Calculated properties

HSE06 hybrid DFT predicts that YbPdLi4 intermetallic in F-43m has an E_f of -0.12 eV atom⁻¹.
PET-OMAD-S (machine-learned potential) predicts that the titanium tantalum nitride TiTa2N in P4/nmm has an atomic volume of 13.8 Å³ per atom.
DFT-LDA predicts that the zinc tin bismuth arsenide Zn2Sn2Bi3As in C2 has a DOS near EF (about ±0.2 eV) of 0.050 states/eV per atom.
GGA-PBEsol gives Al4GaP3Se3 in Pmm2 an E_f of -0.65 eV atom⁻¹.
HSE06 hybrid DFT gives ordered Mg0.5Zn0.5O in R-3m a calculated energy gap of 4.06 eV. In experiments on Mg0.5Zn0.5O (alloy), the band gap is 4.5 eV (film).
GGA-PBEsol gives Cd2MgZn3Te6 in P1 (remark: doubtful) a mean electronic dielectric constant ε∞ of 8.356 and a zero-frequency electronic refractive index (directional average) of 2.891.
r2SCAN meta-GGA gives zinc-blende Si0.5Ge0.5 (remark: without LO-TO splitting) a top zone-centre optical mode of 416 cm-1. When Si0.5Ge0.5 (diamond-type random alloy, Fd-3m) is measured, the highest zone-centre phonon is 490 cm⁻¹ (film, 300 K, Raman scattering).
GGA-PBEsol gives Mg3Y6Al2In intermetallic in Immm ([010]–[001] shear strain: +4.5%) a calculated energy gap of 0.00 eV.